Computed values

| compound | space group | system | measured | functional | remark | result |
|---|---|---|---|---|---|---|
| NaCu3Se2 | R-3m | - | - | r2SCAN meta-GGA | - | ρ_calc 5.776 g/cm^3; mean NN distance 2.576 angstrom; a 4.066 angstrom; lattice parameter c 22.38 angstrom; mean Se-site bond distance (CN = 4) 2.549 angstrom |
| Sb₃AsS₃ | P2₁/m | - | - | DFT (PBEsol) | - | ρ_calc 5.025 g/cm^3; mean NN distance 2.572 angstrom; a 8.104 angstrom; cell parameter along the b axis 3.961 angstrom; lattice parameter c 11.19 angstrom; interaxial angle β in the conventional cell 99.25 ° |
| KZnCoH₆ | P312 | at p = 15 GPa | - | DFT (PBEsol) | - | ρ_calc 4.169 g/cm^3; mean NN distance 1.648 angstrom; minimum distance from K to its nearest neighbors 2.395 angstrom; d_max from K to its first coordination shell 2.395 angstrom; relative change in volume ΔV/V_0 -28.38 % |
| NbRu₂Zn | Fm-3m | - | - | r2SCAN meta-GGA | - | ρ_calc 10.32 g/cm^3; mean NN distance 2.661 angstrom; a 6.145 angstrom; mean Nb-site bond distance (CN = 8) 2.661 angstrom |
| SrNiPdSi | P-6m2 | - | - | r2SCAN meta-GGA | - | ρ_calc 5.884 g/cm^3; mean NN distance 2.597 angstrom; a 4.143 angstrom; lattice parameter c 10.66 angstrom; min. NN distance for Pd 2.456 angstrom |
| AgGaTe₂ | Amm2 | - | AgGaTe2 (chalcopyrite, I-42d): density 6.05 g/cm³ (X-ray) | r2SCAN meta-GGA | - | ρ_calc 5.764 g/cm^3; mean NN distance 2.663 angstrom; a 8.930 angstrom; cell parameter along the b axis 8.834 angstrom; lattice parameter c 12.64 angstrom; mean Ga-site bond distance (CN = 4) 2.704 angstrom |
| HfSn2Se6 | C2/m | - | - | r2SCAN+rVV10 | - | ρ_calc 6.259 g/cm^3; mean NN distance 2.691 angstrom; a 14.28 angstrom; cell parameter along the b axis 3.797 angstrom; lattice parameter c 9.019 angstrom; interaxial angle β in the conventional cell 105.0 ° |
| orthorhombic OsB2 | Pmmn | - | density 12.828 g/cm³ (X-ray), a = 4.673, b = 2.87, c = 4.079 Å (orthorhombic OsB2 type, single crystal, 100 K, Pmmn setting, single-crystal XRD, on the paper's own axes) | r2SCAN meta-GGA | - | ρ_calc 12.75 g/cm^3; mean NN distance 1.940 angstrom; a 2.883 angstrom; cell parameter along the b axis 4.694 angstrom; lattice parameter c 4.079 angstrom; mean Os-site bond distance (CN = 8) 2.217 angstrom |
| LiAu₅ | P2/m | - | - | DFT (PBEsol) | - | ρ_calc 16.59 g/cm^3; mean NN distance 2.809 angstrom; cell parameter along the b axis 4.077 angstrom; lattice parameter c 6.483 angstrom; interaxial angle β in the conventional cell 107.4 °; mean Li-site bond distance (CN = 12) 2.837 angstrom |
| SrPtSn2Ge | I4mm | - | - | r2SCAN meta-GGA | - | ρ_calc 8.139 g/cm^3; mean NN distance 2.735 angstrom; a 4.719 angstrom; lattice parameter c 10.86 angstrom; mean Pt-site bond distance (CN = 5) 2.632 angstrom |
| Mg₂TiPb | P4/mmm | - | - | r2SCAN meta-GGA | - | ρ_calc 6.153 g/cm^3; mean NN distance 3.040 angstrom; a 4.299 angstrom; lattice parameter c 4.435 angstrom; mean Pb-site bond distance (CN = 12) 3.072 angstrom |
| CdGeTeO6 | P312 | - | - | HSE06 hybrid DFT | - | ρ_calc 6.273 g/cm^3; mean NN distance 1.948 angstrom; a 5.039 angstrom; lattice parameter c 4.919 angstrom; mean Cd-site bond distance (CN = 6) 2.344 angstrom |
| PbIr₂S₆ | P-31m | - | - | r2SCAN meta-GGA | - | ρ_calc 6.976 g/cm^3; mean NN distance 2.400 angstrom; a 6.305 angstrom; lattice parameter c 5.421 angstrom; mean Ir-site bond distance (CN = 6) 2.348 angstrom |
| AgBiSe2 | R3m | - | AgBiSe2 (P-3m1): density 7.95 g/cm³ (300 K, X-ray density) | DFT (PBEsol) | - | ρ_calc 6.642 g/cm^3; mean NN distance 2.667 angstrom; a 4.738 angstrom; lattice parameter c 18.32 angstrom; mean Se-site bond distance (CN = 4) 2.741 angstrom |
| In₄GaScN₆ | P3 | - | - | r2SCAN meta-GGA | - | ρ_calc 6.205 g/cm^3; mean NN distance 2.062 angstrom; a 6.042 angstrom; lattice parameter c 5.571 angstrom; mean Sc-site bond distance (CN = 4) 2.121 angstrom |
| PtTe | P6₃/mmc | - | a = 4.138, c = 5.461 Å (NiAs type) | r2SCAN meta-GGA | - | ρ_calc 12.25 g/cm^3; mean NN distance 2.816 angstrom; a 4.240 angstrom; lattice parameter c 5.620 angstrom; mean Pt-site bond distance (CN = 8) 2.819 angstrom |
| Ti₂CdI₄ | C2/m | - | - | DFT (PBEsol) | - | ρ_calc 5.263 g/cm^3; mean NN distance 2.884 angstrom; a 19.03 angstrom; cell parameter along the b axis 3.638 angstrom; lattice parameter c 6.524 angstrom; interaxial angle β in the conventional cell 90.88 ° |
| Cd₃SnSeTe₃ | R3m | - | - | DFT (PBEsol) | - | ρ_calc 7.142 g/cm^3; mean NN distance 2.956 angstrom; a 4.238 angstrom; lattice parameter c 41.14 angstrom; mean Cd-site bond distance (CN = 6) 2.976 angstrom |
| C₉H₁₀As₂ | P2₁ | - | - | HSE06+D3 | - | ρ_calc 1.779 g/cm^3; mean NN distance 1.194 angstrom; a 5.155 angstrom; cell parameter along the b axis 10.35 angstrom; lattice parameter c 9.387 angstrom; interaxial angle β in the conventional cell 92.41 ° |
| ScAl₆BAs₈ | P3m1 | - | - | r2SCAN meta-GGA | - | ρ_calc 3.780 g/cm^3; mean NN distance 2.400 angstrom; a 3.953 angstrom; lattice parameter c 26.53 angstrom; average distance from the As site to its first coordination shell 2.446 angstrom |
| Ti5Cd2 | C2/m | - | - | r2SCAN meta-GGA | - | ρ_calc 6.149 g/cm^3; mean NN distance 2.850 angstrom; a 9.670 angstrom; cell parameter along the b axis 3.989 angstrom; lattice parameter c 6.550 angstrom; interaxial angle β in the conventional cell 97.12 ° |
| MgSe2 | P63/mmc | - | - | r2SCAN+D3(BJ) | doubtful: the cell's symmetry or starting geometry may have kept it from a lower structure | ρ_calc 4.499 g/cm^3; mean NN distance 2.691 angstrom; a 3.264 angstrom; lattice parameter c 14.59 angstrom; min. NN distance for Mg 2.691 angstrom |
| ordered Hg₀.₇₅Mg₀.₂₅S | Amm2 | - | - | DFT (PBEsol) | - | ρ_calc 6.329 g/cm^3; mean NN distance 2.502 angstrom; a 4.141 angstrom; cell parameter along the b axis 8.239 angstrom; lattice parameter c 11.60 angstrom; mean Mg-site bond distance (CN = 4) 2.466 angstrom |
| ordered ScGa₀.₅Al₁.₅ | R-3m | - | - | r2SCAN meta-GGA | - | ρ_calc 3.764 g/cm^3; mean NN distance 2.807 angstrom; a 5.319 angstrom; lattice parameter c 13.00 angstrom; mean Sc-site bond distance (CN = 16) 3.150 angstrom |